First-principles data

Compound & Space group & Case & Theory & Result & observed \\
\hline
tetragonal Ba3ZrTi2O9 (barium zirconium titanium oxide) & P4/mmm & +3% equibiaxial strain in (100) & LDA & mean electron mass 0.62 electron masses & - \\
Sc3AlN4 & Pmmm & - & r2SCAN0 & calculated band gap 2.3 eV & - \\
orthorhombic GaAl2N3 (gallium aluminum nitride) & Immm & +1% equibiaxial strain in (001) & PBE & energy relative to the unstrained cell 3.134 meV/atom; mean in-plane stress, positive in tension 5.742 GPa & - \\
tetragonal barium triselenide & P-42_1m & under uniaxial strain of +3% in the [100] direction, other dimensions fixed & PBEsol & calculated band gap 0.8 eV & unstrained BaSe3 (P-421m): band gap = 1.6 eV (powder, optical absorption edge) \\
cubic Zn4Te3S & P-43m & -1.6% equibiaxial strain in (001) & PBEsol & volume 25 Å³ per atom & - \\
rhombohedral PbFe2TiO6 (lead iron titanium oxide) & R3 & - & SevenNet-l3i5 (machine-learned potential) & lowest optical phonon at the zone centre (negative if imaginary) 79.20 cm⁻¹ & - \\
SiO2 & Fd-3m & -2.4% uniaxial strain along [001] & PBE & density 1.928 g/cm³; mean distance to the nearest neighbour 1.614 Å; shortest distance from O to its first shell of neighbours 1.614 Å; longest distance from O to its first shell of neighbours 1.614 Å; mean transverse strain 0.981 % & unstrained SiO2 (β-cristobalite, Fd-3m): density = 2.2 g/cm³ \\
Cs2AgInCl6 double perovskite & Fm-3m & +1.5% biaxial strain in the (001) plane & PET-OMAD-S (machine-learned potential) & energy relative to the unstrained cell 1.840 meV/atom; mean in-plane stress, positive in tension 0.660 GPa & - \\
tetragonal disodium acetylide & I4_1/acd & +2.25% equibiaxial strain in (001) & PET-OMAD-S (machine-learned potential) & volume 18 Å³ per atom & unstrained NaC (I41/acd): volume = 18.29 Å³/atom (diffraction) \\
rhombohedral hafnium titanate & R-3m & - & PBEsol & energy of formation -3.2 eV per atom & HfTiO4 (orthorhombic alpha-PbO2 type, disordered, Pbcn): formation enthalpy = -2034 kJ/mol (powder, 298 K, oxide-melt solution calorimetry with tabulated oxide enthalpies) \\
Ba3NAs & Pm-3m & +0.5% uniaxial strain along [111] & PET-OMat-S (machine-learned potential) & lowest optical phonon at the zone centre (negative if imaginary) -134.8 cm⁻¹ & - \\
orthorhombic HfZrTiN3 (hafnium zirconium titanium nitride) & Imm2 & +1.5% [100] uniaxial strain & PBEsol & longest distance from N to its first shell of neighbours 2.287 Å; mean transverse strain -0.385 % & - \\